Calculated properties

When rhombohedral Ga2 Ge1 S4 in R-3m, No. 166 (under 8 GPa) is calculated with r2SCAN+rVV10, the calculated band gap is 0.00 eV. When tetragonal Sc1 V1 Zn2 in P4/mmm, No. 123 (sheared by +3.6% between the [100] and [001] axes) is calculated with DFT (LDA), the calculated band gap is 0.00 eV. We ran DFT-PBEsol on orthorhombic Ni1 Si1 in Pmmn, No. 59 (biaxial ε∥ = +0.75%, (001) plane) and found that its calculated band gap is 0.00 eV. When unstrained Ni1 Si1 (Pnma) is measured, the band gap is 0 eV (a metal, no gap). When RbBe2BO3F2 in R32 is calculated with HSE06@PBE, the calculated band gap is 7.66 eV. When RbBe2BO3F2 (R32) is measured, the optical gap is 8.18 eV (UV absorption edge). When orthorhombic Hf1 O4 Sn1 in Cmmm, No. 65 is calculated with HSEsol, the calculated band gap is 3.96 eV. We ran HSE03 on Ga1 N1 and found that its calculated band gap is 2.98 eV. When it is measured, the band gap is 3.39 eV (2H, direct). When cubic Cs1 F3 Mg1 in Pm-3m, No. 221 (under uniaxial strain of -3% in the [111] direction) is calculated with HSEsol, the calculated band gap is 8.91 eV. We ran HSE06@PBE on AlNbO4 in Cmmm (+1.6% biaxial strain in the (010) plane) and found that its calculated band gap is 3.42 eV. We ran DFT (LDA) on orthorhombic Ba1 O6 Sn1 Zr2 in Pmm2, No. 25 and found that its calculated band gap is 2.66 eV. When hexagonal B1 N1 in P-6m2, No. 187 (under uniaxial strain of +0.5% in the [11-20] direction) is calculated with HSE06@PBE, the calculated band gap is 5.66 eV. Measurements on unstrained B1 N1 (P-6m2) find an optical gap of 6.04 eV (deep-UV cryogenic micro-photoluminescence of the exciton). We ran HSE06@PBE on trigonal Be3 Cd3 S5 Se1 in P3m1, No. 156 (uniaxial ε_[0001] = +2%, ε⊥ = 0) and found that its calculated band gap is 2.40 eV. We ran DFT-PBEsol on ZnIn2Te4 in I-4 and found that its calculated band gap is 0.87 eV. As measured, it has a band gap of 1.4 eV (roughly, a direct gap, at an unstated temperature, by optical absorption). We ran B3LYP on rhombohedral As2 Ga2 In3 P3 in R3m, No. 160 (under 1 GPa) and found that its calculated band gap is 1.18 eV. When magnetite (Fe3O4) in Fd-3m, No. 227 (biaxial ε∥ = +2.4%, (001) plane) is calculated with DFT (LDA) (remark: not the ground state), the calculated band gap is 0.00 eV. When orthorhombic In4 P1 Sb3 in Pmm2, No. 25 is calculated with SCAN, the calculated band gap is 0.00 eV. When rhombohedral Ni3 O6 S1 in R3, No. 146 (biaxial ε∥ = -0.75%, (0001) plane) is calculated with DFT-HSE06 (remark: not the ground state; doubtful: the step to a band edge, which was taken from another method's bands, may not hold here), the calculated band gap is 2.86 eV. We ran DFT-r2SCAN on half-Heusler ZrCoBi and found that its calculated band gap is 1.13 eV. When CuAu-ordered Ga2PAs in P-4m2 is calculated with DFT (LDA), the calculated band gap is 1.07 eV. In experiments on Ga2PAs (alloy, F-43m), the band gap is 2.0 eV (300 K). We ran DFT-HSE06 on tetragonal Bi2 Ga1 In1 in P-4m2, No. 115 and found that its calculated band gap is 0.00 eV. We ran DFT (LDA) on MgAu6Zn in P4/mmm and found that its calculated band gap is 0.00 eV. When orthorhombic InS is calculated with DFT (LDA), the calculated band gap is 0.76 eV. In the lab, it shows a band gap of 1.9 eV (single crystal, 300 K, optical measurements). When monoclinic Al1 As5 Ga1 In3 in Cm, No. 8 (uniaxial ε_[010] = +1%, ε⊥ = 0) is calculated with HSE06@PBE, the calculated band gap is 0.77 eV. We ran vdW-DF-C09 on tetragonal Al7 N8 Y1 in P4/mmm, No. 123 (under 4.5 GPa) (remark: doubtful: the gap is so narrow that the bands may be crossed or inverted) and found that its calculated band gap is 0.13 eV. We ran GW (G0W0 from PBEsol) on AsF5 in I4/m and found that its calculated band gap is 8.16 eV.